Calculated properties

At the SevenNet-0 (machine-learned potential) level, orthorhombic ordered Hf₀.₅Zr₀.₅WRe in Imm2, #44 shows a heat of formation of -0.32 eV per atom. According to PBE, Hf2Zr2NbN5 in Cm (remark: doubtful: it includes the strain energy of another functional's geometry) has a heat of formation of -1.58 eV per atom. At the PBEsol level, ZrWSi4 in F222 (on the lattice of TiWSi4) shows a nearest-neighbor distance averaged over all atoms of 2.500 Å and a mean distance between the zirconium site and the 14 closest atoms of 2.797 Å. At the PBEsol level, monoclinic Sc₂BAl₃N₆ in Cm, #8 (remark: doubtful) shows an orientationally averaged effective hole mass (harmonic average) of 2.264 mₑ. At the PBEsol level, trigonal ordered CuIn₀.₅Ga₀.₅O₂ in P3̄m1, #164 (+2.25% shear strain between [1-100] and [0001]) shows an energy relative to the unstrained structure of 0.435 meV/atom and a τ of 0.504 GPa. At the PET-MAD-S 1.6 (machine-learned potential) level, orthorhombic Ga₃Al₃P₅As in Pmm2, #25 (+1% uniaxial strain along [100]) shows a cell volume per atom of 20.9 Å3/atom. According to r2SCAN+rVV10, hexagonal B₆N₅As in P6̄m2, #187 has a theoretical energy gap of 0.16 eV. According to r²SCAN, tetragonal Tl₂Cd₂CuO₆ in I4/mmm, #139 has a cell volume per atom of 13.4 Å3/atom. At the LDA level, cubic spinel trigermanium tetranitride (-1% biaxial strain in the (111) plane) shows an a of 8.139 Å, a crystal density of 6.750 g/cm³, a nearest-neighbor distance averaged over all atoms of 1.902 Å, a shortest Ge–neighbor distance in the first coordination shell of 1.871 Å, a maximum distance from Ge to its first-shell neighbors of 1.972 Å and a perpendicular strain ε⊥ along the (111) normal of 0.374 %. Experiment gives unstrained Ge3N4 (γ, spinel, Fd-3m) a = 8.213 Å and a density of 6.57 g/cm³. According to GW (G0W0 from PBE), trigonal beryllium dibromide in P3₁21, #152 has a theoretical energy gap of 7.36 eV. At the AM05 level, monoclinic W₂MoHfSi₅ in Cm, #8 (remark: doubtful: it includes the strain energy of another functional's geometry) shows a heat of formation of -0.36 eV per atom. At the LDA level, TiNbGe4 in F222 (at 5 GPa) shows a mean density of states in a window of roughly ±0.2 eV centred on EF of 0.324 states/eV per atom. According to PBEsol, tetragonal W₂NiCuAl₄ in P4/mmm, #123 (+1.6% biaxial strain in the (001) plane, other dimensions held) has a nearest-neighbor distance averaged over all atoms of 2.706 Å, a shortest Ni–neighbor distance in the first coordination shell of 2.696 Å and a maximum distance from Ni to its first-shell neighbors of 2.735 Å. According to r2SCAN+rVV10, orthorhombic ordered ReS₁.₅Te₀.₅ in Pmn2₁, #31 has a theoretical energy gap of 0.00 eV. At the PBEsol level, monoclinic Ag₂PbSnS₄ in C2/m, #12 (+1.6% uniaxial strain along [100]) shows a cell volume per atom of 20.3 Å3/atom. At the PBEsol level, tetragonal Ba₂VSbO₆ in P4/mmm, #123 shows a compression modulus of 152 GPa. At the PBE+D3(BJ) level, trigonal NbW₂MoS₈ in P3m1, #156 (at 4 GPa) shows a relative change in volume ΔV/V0 of -5.714 %. At the PBE+D3(BJ) level, VMoS4 in P-6m2 shows a cell volume per atom of 16.9 Å3/atom. According to LDA, monoclinic Cu₄In₃ScO₈ in P2/m, #10 has a theoretical minimum direct energy gap of 0.740 eV. At the PBEsol level, monoclinic PbCdTe₂ in Cm, #8 shows an a of 22.80 Å, a unit-cell parameter b of 4.407 Å, a unit-cell parameter c of 7.603 Å, a crystal density of 7.946 g/cm³, a nearest-neighbor distance averaged over all atoms of 3.061 Å and a β (conventional cell) of 109.4 degrees. According to PBE, CaF2 in Fm-3m (+2% biaxial strain in the (001) plane) has a lowest zone-center optical phonon frequency (negative if imaginary) of 213.5 cm^-1, a direction-averaged optical dielectric constant of 2.237, a polarization-averaged long-wavelength refractive index of 1.496 and an optical birefringence (extraordinary minus ordinary) of -0.010. Measurements on CaF2 (Fm-3m) find a size of the birefringence of 0.0025 (evaporated film, from columnar microstructure, optic axis normal to film). Measurements on unstrained CaF2 (Fm-3m) find an electronic permittivity of 2.06 and a refractive index of 1.434 (at 589 nm). According to r²SCAN, Bi2RuFeO6 in R3 (+1.6% uniaxial strain along [0001]) has a cell volume per atom of 12.6 Å3/atom. According to PBEsol, monoclinic CuGaW₂O₈ in P2, #3 (-3.6% uniaxial strain along [001]) has a theoretical energy gap of 0.66 eV. At the PBEsol level, monoclinic Cu₂ScAlO₄ in C2/m, #12 (-1% uniaxial strain along [010]) shows a theoretical energy gap of 1.98 eV. According to r²SCAN, rhombohedral ZrTaCSi in R3m, #160 has a crystal density of 8.619 g/cm³, a nearest-neighbor distance averaged over all atoms of 2.351 Å, an a of 3.238 Å, a unit-cell parameter c of 19.88 Å and a mean distance between the zirconium site and the 3 closest atoms of 2.297 Å. According to PET-OMat-S (machine-learned potential), tetragonal Ti₂PN in P4/mmm, #123 has a heat of formation of -1.03 eV per atom. At the r²SCAN level, rhombohedral bismuth iron oxide in R3c, #161 (+0.75% biaxial strain in the (0001) plane) shows a cell volume per atom of 12.5 Å3/atom. Measurements on unstrained BiFeO3 (R3c) find a volume of 12.48 Å³/atom (diffraction). According to PBEsol, monoclinic ordered KTa₀.₅Nb₀.₅O₃ in Pm, #6 (-0.75% biaxial strain in the (001) plane) has a lowest zone-center optical phonon frequency (negative if imaginary) of 17.00 cm^-1. At the LDA level, monoclinic InB₂N₃ in C2/m, #12 (remark: doubtful: it includes the strain energy of another functional's geometry) shows a heat of formation of -0.80 eV per atom. At the PBEsol level, tetragonal ordered Hf₀.₂₅Zr₀.₇₅O₂ in I4̄2m, #121 shows a heat of formation of -3.53 eV per atom. According to SCAN, trigonal TaReSe₃Te in P3m1, #156 (at 1.5 GPa) has a net magnetization of 0.18 μB per atom. According to r²SCAN, tetragonal ordered Hf₀.₂₅Ti₀.₂₅Zr₀.₅O₂ in I4̄2m, #121 (+2.25% biaxial strain in the (001) plane, other dimensions held) (remark: without LO-TO splitting) has a highest Γ-point phonon frequency of 719 cm^-1.